Crystal; Space group; Case; expt.; Functional; Remark; Result
GaScB2N4; P-42m; +0.8% uniaxial deformation along [110]; -; PBEsol; -; "lattice parameter a 4.013 angstrom; unit-cell parameter c 4.446 angstrom; D_calc 4.461 g/cm3; mean nearest-neighbour distance 1.730 angstrom; shortest bond length from N to its first coordination sphere 1.643 angstrom; maximum distance from N to its first-shell neighbors 1.655 angstrom"
InLiO; C2/m; at 4 GPa; -; r²SCAN; -; "lattice parameter a 6.197 angstrom; cell length b 7.057 angstrom; unit-cell parameter c 8.426 angstrom; D_calc 4.969 g/cm3; mean nearest-neighbour distance 1.970 angstrom"
Ga4Eu; I4/mmm; +4.5% biaxial strain parallel to (001), zero out-of-plane strain; -; PBE; doubtful; "density of states within about 0.2 eV of the Fermi energy 0.510 states/eV per atom; spin polarization near EF 38.48 %"
ZnCa3O4; Pm-3m; -; -; PBE; -; effective mass of electrons 0.19 m_0
hessite (Ag2Te); -; -; a = 8.162, b = 4.467, c = 8.973 Å (monoclinic beta phase, P21/c setting, on the paper's own axes), density = 8.5 g/cm³ (hessite); r²SCAN; -; "lattice parameter a 7.995 angstrom; cell length b 4.499 angstrom; unit-cell parameter c 9.052 angstrom; D_calc 8.246 g/cm3; mean nearest-neighbour distance 2.864 angstrom; lattice parameter β (conventional cell) 121.9 degrees"
SnS; -; sheet; -; LDA; -; lowest optical phonon frequency at Γ (imaginary shown as negative) 50.45 cm^-1
Al2GaInN4; P-42m; -2% uniaxial deformation along [100]; -; HSE06@PBE; -; computed minimum direct energy gap 2.886 eV
NbAlSr2O6; P4/mmm; -; -; PBEsol; doubtful; direction-averaged hole mass mh (harmonic mean) 1.216 m_0
GaAl2InO6; R3; -; -; HSE06; -; computed Eg 4.53 eV
Ni4SiGe3; Pm; [001]–[100] shear strain: +3.6%; -; LDA; -; "mean nearest-neighbour distance 2.289 angstrom; shortest bond length from Ge to its first coordination sphere 2.269 angstrom; maximum distance from Ge to its first-shell neighbors 2.807 angstrom"
SbO2; Fm-3m; -; SbO2 (Pna21): volume = 12.90 Å³/atom (diffraction); PET-MAD-S 1.6 (machine-learned potential); -; volume per atom 12.2 Å³ per atom
NiRuSi2; Pmc2_1; -; -; PBE; -; volume per atom 13.0 Å³ per atom
wurtzite CdSe; P63mc; -; volume = 28.05 Å³/atom (diffraction); PBE+D3(BJ); -; volume per atom 28.4 Å³ per atom
wurtzite AlSb; P6_3mc; -; AlSb (zincblende, F-43m): smallest direct gap = 2.3 eV (295 K, critical point E0, electroreflectance); PBE; -; computed minimum direct energy gap 0.950 eV
NbHf2ZrSi4; Pmmm; -; -; PBEsol; -; computed Eg 0.00 eV
HfZrBa2O6; P4/mmm; with the lattice vectors of Ba2ZrTiO6; -; PBE; -; computed minimum direct energy gap 3.476 eV
AlTaN2; P-6; -; -; MACE-MPA-0 (machine-learned potential); -; lowest optical phonon frequency at Γ (imaginary shown as negative) -121.0 cm^-1
ScCuO2; P4/mmm; under 12 GPa; -; PBE; -; "density of states within about 0.2 eV of the Fermi energy 0.291 states/eV per atom; mean Fermi velocity ⟨vF⟩ 5.411 10⁵ m/s"
Ru3IrCo3; P3m1; -; -; PET-OMat-S (machine-learned potential); -; bulk elastic modulus 242 GPa
FeCoPt2; F-43m; -; -; r²SCAN; -; net magnetization 1.45 μB/atom
CuAgN; P-6m2; -; -; rSCAN; -; "density of states within about 0.2 eV of the Fermi energy 0.378 states/eV per atom; mean Fermi velocity ⟨vF⟩ 5.457 10⁵ m/s"
TiSrO3; P4mm; -; TiSrO3 (phase not stated): size of the birefringence = 0.0024 (single crystal, fully 18O-substituted, approximate low-temperature maximum, under 1.40 kV/cm along [110], rotating analyzer); r²SCAN; doubtful: two programs disagree under PBEsol; optical birefringence (extraordinary minus ordinary) -0.038
Sc2RbCsSe4; C2/m; -1.5% uniaxial deformation along [001]; -; SevenNet-0 (machine-learned potential); -; volume per atom 29.0 Å³ per atom
InSc4N5; I4/m; -; -; LDA; -; computed minimum direct energy gap 1.430 eV